DFT results

[HSE06@PBE] lithium hafnate in C2/m: calculated bandgap energy = 5.95 eV
[DFT (PBEsol)] NbHf2Sr3O9 in P4/mmm: calculated bandgap energy = 0.00 eV
[HSE06 hybrid DFT] TaLi5O5 in C2/m, -0.8% uniaxial strain parallel to [100]: calculated bandgap energy = 5.23 eV
[r2SCAN meta-GGA] Ta3W4Ag in Pm, +0.5% uniaxial strain along [010]: calculated bandgap energy = 0.00 eV
[vdW-DF-cx] Re2TaS5Se, isolated sheet: calculated bandgap energy = 0.00 eV
[HSE06@PBE] Hf3ZrSe8 in P-1: calculated bandgap energy = 1.22 eV
[HSE06@PBE] Sn2SrO3 in P21/m: calculated bandgap energy = 1.90 eV
[HSE06 hybrid DFT] normal spinel magnesium orthotitanate in Fd-3m: calculated bandgap energy = 6.34 eV
[rVV10] vanadium diphosphide in C2/m, at the lattice parameters of WP2: calculated bandgap energy = 0.00 eV
[DFT (PBEsol)] wurtzite BeTe in P63mc, +1.5% biaxial strain in the (0001) plane, other dimensions held: calculated bandgap energy = 2.18 eV [experiment: unstrained BeTe (F-43m): band gap = 2.8 eV]
[r2SCAN meta-GGA] PtCu3 in Pm-3m: calculated bandgap energy = 0.00 eV [experiment: band gap = 0 eV (ordered L1_2, metallic, no gap)]
[GFN1-xTB (tight binding)] Mo4SSe7 in P3m1 (remark: doubtful: it relaxed to a cell whose proportions differ from the given one's by over 8%): calculated bandgap energy = 0.55 eV
[DFT (PBEsol)] TiNb4CN4 in C2/m, +3% uniaxial strain along [100], other dimensions held: calculated bandgap energy = 0.00 eV
[HSEsol] lead scandium niobate in Amm2: calculated bandgap energy = 3.69 eV [experiment: Pb2ScNbO6 (alloy, Pm-3m): band gap = 3.2 eV (optical absorption edge)]
[PBE0@PBE] hydrogen sulphide in P42nm: calculated bandgap energy = 6.54 eV
[DFT (PBE)] Ga4InSb5 in I-4: calculated bandgap energy = 0.00 eV
[HSE06@PBE] orthorhombic ZnSiN2 in Pna21, +2.4% biaxial strain in the (010) plane, other dimensions held: calculated bandgap energy = 4.45 eV
[HSE06@PBE] AlGaAsSb in P3m1, at the lattice parameters of GaAlPSb: calculated bandgap energy = 0.96 eV
[PBE0] Zn2HgCdSe4 in P3m1, +3% (0001) biaxial strain, out-of-plane dimension fixed: calculated bandgap energy = 1.44 eV
[GW (G0W0@PBE)] InScN2 in R-3m: calculated bandgap energy = 2.95 eV
[LDA (VWN)] Zr2S3Se in P3m1: calculated bandgap energy = 0.37 eV
[DFT (PBE)] InSc3N4 in C2/m, +0.8% equibiaxial strain in (100): calculated bandgap energy = 0.96 eV
[r2SCAN+D3(BJ)] vacancy-ordered double perovskite Cs2PbCl6 in Fm-3m, +2.25% uniaxial strain along [111]: calculated bandgap energy = 1.73 eV
[DFT (PBE)] ScSbSe2Te, isolated sheet: calculated bandgap energy = 1.34 eV